When Co4Fe (I4/m) is calculated with DFT-PBEsol, the volume is 10.7 A^3/atom.
When ZrYPSe (R3m) is calculated with mBEEF, the DOS near E_F (about ±0.2 eV) is 0.285 states/eV per atom and the average Fermi velocity is 3.441 10⁵ m/s.
We ran r²SCAN+SOC on an In substitutional on Nb (In_Nb) (site 1 of 2) in W3Nb2Si3C8 (P3m1) (In doping level: 12.5%) and found that its DOS near E_F (about ±0.4 eV) is 0.419 states/eV per atom.
We ran DFT-r2SCAN on a (100)-oriented Ga3Mn2Ti surface (Cmmm) (5.7 Å thick film) (remark: doubtful) and found that its net magnetization is 1.02 Bohr magnetons per atom.
When Cl substituting for Se (site 2 of 5) in Ga4Al4Te3Se5 (P3m1) (1 in 20) is calculated with rVV10 (remark: doubtful: the moment doesn't fit the electron count, so bands are partly filled on this k-mesh), the total spin moment per cell is 0.755 Bohr magnetons and the largest on-site spin moment is 0.047 Bohr magnetons.
When Mg6MnO8 (Fm-3m) is calculated with DFT-HSE06, the calculated largest spacing between adjacent energy levels near the Fermi level is 4.345 eV, the calculated HOMO-LUMO gap is 4.345 eV and the largest on-site spin moment is 2.779 Bohr magnetons.
When the (11-20) surface of SrRuFeO6 (P312) (10.1 Å film) is calculated with DFT-r2SCAN, the largest on-site spin moment is 2.856 Bohr magnetons.
In experiments on Al3Ga2N5 (alloy, P63mc), the band gap is 5.0 eV (film, 10 K, band-edge photoluminescence peak). We ran DFT-HSE06 on Al3Ga2N5 (Imm2) and found that its calculated electronic band gap is 4.41 eV.
When the (110) surface of AgInSn2 (P4/mmm) (7.0 Å film) is calculated with DFT-r2SCAN, the surface energy is 0.36 J/m^2.
We ran DFT-HSE06 on Zn3RuHf4 (P4/mmm) (remark: doubtful: it includes the strain energy of another functional's geometry) and found that its enthalpy of formation is -0.37 eV/atom.
We ran DFT-r2SCAN on a Ta substitutional on Nb (Ta_Nb) in NbYN2 (P6_3/mmc) (1-in-8 replacement) and found that its substitution energy E_sub is 0.03 eV.
When RhWV2 (P4/mmm) is calculated with r²SCAN+SOC (remark: doubtful: it includes the strain energy of another functional's geometry), the enthalpy of formation is -0.21 eV/atom.
We ran DFT-PBEsol on PtTiO4 (I4_1md) and found that its conduction-band effective mass is 0.95 m_0.
We ran GW (G₀W₀@r²SCAN) on a neutral Sb antisite on the Ga site (Sb_Ga) in Al5GaAs3Sb3 (Pm) (48-atom supercell) and found that its calculated largest spacing between adjacent energy levels near the Fermi level is 0.495 eV and its calculated HOMO-LUMO gap is 0.312 eV.
When the neutral N interstitial (N_i) in PdSr2Ba2 (P4/mmm) (30-atom supercell) is calculated with BEEF-vdW, the DOS near E_F (about ±0.4 eV) is 0.814 states/eV per atom.
When Mo3Ti5N4 (Pmm2) is calculated with DFT-HSE06, the DOS near E_F (about ±0.4 eV) is 0.442 states/eV per atom.
When the (11-20) surface of TaW3N4 (P-6m2) (7.2 Å film) is calculated with DFT (LDA), the DOS near E_F (about ±0.2 eV) is 0.483 states/eV per atom.
When GaCuPt2 (I4/mmm) is calculated with DFT-HSE06, the calculated electronic band gap is 0.00 eV.
We ran DFT-r2SCAN on a Cd substitutional on Li (Cd_Li) (13-fold site) in Li2Sb (P31c) (1-in-36 replacement) and found that its substitution energy E_sub is 0.94 eV.
When a neutral Pt-on-Si antisite (next to 4 Mo and 2 Pt) in MoPt2Si3 (Pmc21) (24-atom cell) is calculated with DFT-r2SCAN, the DOS near E_F (about ±0.4 eV) is 0.337 states/eV per atom.
When a (010)-oriented Ba2GeNAs surface (P2_1/m) (10.4 Å thick film) is calculated with DFT-r2SCAN, the electron affinity (EA) is 2.56 eV.
When MoVSi (P-62m) is calculated with r²SCAN+SOC, the DOS near E_F (about ±0.2 eV) is 0.448 states/eV per atom.
When Al3Ga2Ag (C2/m) is calculated with PET-OMAD-S (machine-learned potential) (remark: without LO-TO splitting), the maximum zone-center phonon frequency (no LO-TO splitting) is 248 cm⁻¹.
When a (11-20)-oriented NbTaTi2C3 surface (R3m) (4.6 Å thick film) is calculated with DFT-PBEsol, the DOS near E_F (about ±0.2 eV) is 0.797 states/eV per atom.
We ran DFT-HSE06 on a sheet of HfTiS2Se2 and found that its electron affinity (EA) is 5.19 eV.
We ran N12 on a neutral F vacancy in LuF3 (Pm-3m) (32-atom cell, Lu-rich) (remark: doubtful: it includes the strain energy of another functional's geometry) and found that its E_f is 1.68 eV.
When a Bi substitutional on Zr (Bi_Zr) (8-fold site) in Mn5Si3-type Zr5Si3 (Bi doping level: 3.33%) is calculated with rev-vdW-DF2, the DOS near E_F (about ±0.4 eV) is 0.574 states/eV per atom.
When the (100) surface of SrRu2GeAs (I4mm) (4.2 Å film) is calculated with DFT-PBEsol, the DOS near E_F (about ±0.2 eV) is 1.079 states/eV per atom.
We ran r²SCAN+D3(BJ) on a Nb substitutional on Ge (Nb_Ge) (6-fold site) in post-titanite CaGe2O5 (1-in-8 replacement) and found that its substitution energy E_sub is -1.94 eV.
When BaCu4P2 (R-3m) is calculated with HSE03, the DOS near E_F (about ±0.4 eV) is 0.152 states/eV per atom.
As measured, undoped ZnSiAs2 (chalcopyrite, I-42d) has a band gap of 1.7 eV (300 K, direct). When Mn substituting for Si in chalcopyrite ZnSiAs2 (I-42d) (1 in 10) is calculated with DFT-HSE06, the calculated largest spacing between adjacent energy levels near the Fermi level is 1.217 eV, the calculated HOMO-LUMO gap is 0.000 eV, the total spin moment per cell is 3 Bohr magnetons and the largest on-site spin moment is 4.047 Bohr magnetons.
When the (110) surface of RhNiCuZn (F-43m) (10.2 Å film) is calculated with vdW-DF-cx (remark: doubtful: the cells may be in different spin or electronic states, so their differences needn't come from the stated change), the work function is 4.87 eV.